Calculated properties

Q: What does r2SCAN meta-GGA give for Nb2InO6 (C2/m)?
A: The ΔH_f is -2.51 eV per atom.

Q: What does HSE06 hybrid DFT give for MgB4 (magnesium tetraboride) (Pnma)?
A: The largest principal value of the lattice thermal conductivity tensor at 300 K (HSE06, phonon BTE) is 17.83 W/m-K.

Task: estimate the r2SCAN meta-GGA result for ZnNd4S3 (I4/mmm).
Answer: crystallographic density D_x 6.20 g/cc, energy relative to competing phases -2 meV atom⁻¹ and density of states at the Fermi energy 0.35 per eV per atom

Q: What does Boltzmann equation in the hybrid HSE06 give for VOF (vanadium(III) oxyfluoride) (Pmn21) (remark: without scattering by spins)?
A: The maximum-to-minimum directional phonon thermal conductivity ratio at 300 K from HSE06 is 1.62, the κ_L along the lowest-κ_L direction (HSE06, 300 K) is 8.96 W/m-K and the average lattice thermal conductivity at 300 K from the Boltzmann transport equation (HSE06) is 11.14 W/m-K.

Task: estimate the r2SCAN meta-GGA result for Hf3C2O (C2/m) (wavelength: 633, thickness: 10).
Answer: minimum ħω_p over polarizations 3.88 eV, median-to-maximum ratio of the plasma frequencies along the three principal axes 0.70, 633 nm reflectivity 58 %, Q_LSP (−ε′/ε″) at 633 nm 0.61, CIELAB lightness 74 and a* 6

Q: What does r2SCAN+U give for ScCrAsO6 (Cc)?
A: The magnetic moment per atom is 0.22 μB per atom.

Task: estimate the HSE06 with spin-orbit coupling where it matters, over all directions result for tetragonal silver indium selenide.
Answer: average electron effective mass 0.11 m_e

Task: estimate the r2SCAN, with independent particles result for HfSe5 (Cmcm).
Answer: imaginary part of the film's refractive index at 365 nm 1.18 and real part of the film's complex refractive index at 365 nm 2.29

Task: estimate the r2SCAN meta-GGA result for Fe4Ni5 (P4/mmm).
Answer: average volume per atom 11.1 Å^3/atom

Task: estimate the r2SCAN+rVV10 result for Sn3Te (P4/mmm).
Answer: width of the photon-energy interval showing hyperbolic behaviour 0.00 eV, C* value in CIELAB colour space 1, CIELAB lightness 91, a* 0.00, b* component in CIE L*a*b* color space -1 and minimum ħω_p over polarizations 6.40 eV

Q: What does r2SCAN meta-GGA give for the (10-11) surface of AlB2-type MgB2 (P6/mmm)?
A: The E_surf is 1.89 J m-2.

Task: estimate the HSE06 hybrid DFT result for Na2CsP (Pmmn).
Answer: magnetic moment per atom 0.00 μB per atom

Task: estimate the r2SCAN+rVV10 result for AgNaO (I4/mmm).
Answer: average volume per atom 16.7 Å^3/atom
Experiment gives AgNaO (I4/mmm) a volume of 17.43 Å³/atom (diffraction).

Task: estimate the Meep, on r2SCAN result for LiSr3Tl (Pmmn).
Answer: extinction ratio of the wire grid at 248 nm 7.8 dB and WGP transmission T (λ = 248 nm) 31 %

Q: What does r2SCAN+rVV10 give for SbTe5 (P2/m)?
A: The average volume per atom is 31.7 Å^3/atom.

Task: estimate the perturbation theory (r2SCAN) result for tetradymite (Bi2Te2S) (R-3m).
Answer: high-frequency dielectric constant used as input to AMSET 17.1